Simulation summary

When MnP-type vanadium arsenide (Pnma) (+3% biaxial strain parallel to (010)) is calculated with DFT (PBE), the DOS near EF (about ±0.2 eV) is 0.634 states/eV per atom, the strain energy Es is 20.64 meV/atom and the average in-plane stress (tensile positive) is 6.913 GPa. When SbNbO4 (P21/c) (starting from the P21/c structure) is calculated with DFT (PBEsol) (remark: without LO-TO splitting), the ω_max(Γ) is 860 cm-1. When ordered SnSe1.5S0.5 (R-3m) is calculated with DFT (r2SCAN), the atomic volume is 26.3 Å^3/atom. When Zr2ScKO6 (Amm2) (in the unit cell of KScTi2O6) is calculated with DFT (PBEsol), the theoretical smallest valence-to-conduction band gap at the same k-point is 3.892 eV. We ran PET-MAD-S 1.6 (machine-learned potential) on ordered Ta0.25Nb0.75Bi (Pmm2) (remark: without LO-TO splitting) and found that its ω_max(Γ) is 228 cm-1. When ordered Ir2Si0.5Ge0.5 (P-6m2) is calculated with rVV10, the DOS near EF (about ±0.2 eV) is 0.487 states/eV per atom. When ZrAl2PbO6 (R32) is calculated with DFT (r2SCAN), the atomic volume is 10.5 Å^3/atom. We ran DFT (PBE) on WTeMo2O12 (I4mm) (+3% biaxial strain parallel to (001)) and found that its atomic volume is 14.8 Å^3/atom. We ran HSEsol on ScAlN2 (Pna21) and found that its theoretical VBM–CBM gap is 4.35 eV. When MoWS2Se2 (P-3m1) ([1-100] axis strained uniaxially by +0.5%) is calculated with r²SCAN+D3(BJ), the avg. transverse strain εT is -0.095 %. We ran DFT (PBE) on caesium oxide (Cs2O) (R-3m) (-3% biaxial strain parallel to (0001)) and found that its lattice parameter a is 4.136 Å, its lattice constant c is 22.89 Å, its calculated density is 4.141 g/cm3, its average nearest-neighbor distance is 2.855 Å, its smallest first-neighbour distance of oxygen is 2.855 Å and its maximum first-shell O–neighbour separation r_max is 2.855 Å. Experimentally, unstrained Cs2O (anti-CdCl2 type, R-3m) has a = 4.269 Å. Experimentally, unstrained Cs2O (hexagonal, R-3m) has a density of 4.65 g/cm³ (298 K). We ran DFT (PBEsol) on AlYInN3 (P21) (remark: without LO-TO splitting) and found that its ω_max(Γ) is 698 cm-1. We ran PET-MAD-S 1.6 (machine-learned potential) on lutetium monosulfide (LuS) (P63/mmc) and found that its energy difference ΔE vs. the rock salt (B1) structure is 154.7 meV/atom. When SnHfO4 (Pmmn) is calculated with GW (G0W0 from PBE), the theoretical VBM–CBM gap is 3.25 eV. When Pt2TaTe6 (C2/m) (external pressure of 3 GPa) is calculated with DFT-LDA, the DOS near EF (about ±0.2 eV) is 0.486 states/eV per atom. We ran DFT (PBEsol) on BiScLa2O6 (P4/mmm) (external pressure of 3 GPa) and found that its atomic volume is 14.6 Å^3/atom. We ran rev-vdW-DF2 on ReSnS2Se2 (P3m1) and found that its atomic volume is 22.0 Å^3/atom. We ran GLLB-SC on ordered Ga0.5Al0.5P (R3m) ([1-100] axis strained uniaxially by +1.5%) and found that its harmonic average of the effective mass of holes over crystal directions is 0.310 mₑ. When SnSi5C6 (P3m1) (-2.4% biaxial strain parallel to (0001)) is calculated with PBE+D3, the electron effective mass m* is 0.58 mₑ. We ran rigid-ion Morse (force field) on ordered Ge0.75Si0.25O2 (P2) (+1% biaxial strain parallel to (001)) and found that its atomic volume is 9.2 Å^3/atom. When C2Si (P3m1) (-3.6% biaxial strain in the (0001) plane, other dimensions held) is calculated with GW (G0W0 from PBE), the theoretical VBM–CBM gap is 1.77 eV. When hexagonal diamond Si (P63/mmc) is calculated with hybrid DFT (HSE06), the theoretical smallest valence-to-conduction band gap at the same k-point is 1.715 eV. When Si (Fd-3m) is measured, the smallest direct gap is 3.4 eV (298 K, at Γ). When delafossite cuprous aluminate (R-3m) (-2.4% biaxial strain parallel to (0001)) is calculated with PET-OMAD-S (machine-learned potential), the atomic volume is 9.5 Å^3/atom. In experiments on unstrained CuAlO2 (R-3m), the volume is 10.04 Å³/atom (diffraction). When Sr2HfTiO6 (I4/m) (+0.8% biaxial strain in the (110) plane) is calculated with DFT (PBEsol), the lattice constant c is 8.106 Å, the calculated density is 6.477 g/cm3, the average nearest-neighbor distance is 2.104 Å, the smallest first-neighbour distance of hafnium is 2.053 Å, the maximum first-shell Hf–neighbour separation r_max is 2.071 Å and the lattice strain Δd/d0 of the (110) planes is -0.451 %. We ran MACE-MPA-0 (machine-learned potential) on NiCoFeMn (Pmm2) (remark: not the ground state; without LO-TO splitting) and found that its ω_max(Γ) is 237 cm-1. When PbPt2Co2Ge (P-6m2) is calculated with DFT (PBEsol), the magnetic moment is 0.47 μB/atom. We ran DFT (r2SCAN) on ThPdSn (F-43m) and found that its electron effective mass m* is 0.27 mₑ. When NbWMo2S8 (Imm2) (+1% biaxial strain in the (010) plane, other dimensions held) is calculated with PBE+D3(BJ), the DOS near EF (about ±0.4 eV) is 0.227 states/eV per atom, the strain energy Es is 2.999 meV/atom and the average in-plane stress (tensile positive) is 2.663 GPa. We ran DFT (r2SCAN) on ordered Ge0.5Si2.5N4 (I-4) (+1.5% biaxial strain parallel to (100)) and found that its lattice constant c is 6.630 Å, its calculated density is 3.869 g/cm3, its average nearest-neighbor distance is 1.752 Å, its smallest first-neighbour distance of nitrogen is 1.734 Å, its maximum first-shell N–neighbour separation r_max is 1.842 Å and its lattice strain Δd/d0 of the (100) planes is -1.508 %. When AlGaIn2O6 (Cm) is calculated with SevenNet-0 (machine-learned potential), the atomic volume is 12.3 Å^3/atom. We ran DFT (PBE) on Ni6CoMn (P4/mmm) and found that its lowest Γ-point phonon frequency excluding acoustic modes (imaginary reported as negative) is 152.8 cm-1. We ran DFT (PBEsol) on K10N3I (P-6m2) ([0001] axis strained uniaxially by +1.2%) and found that its avg. transverse strain εT is -0.173 %.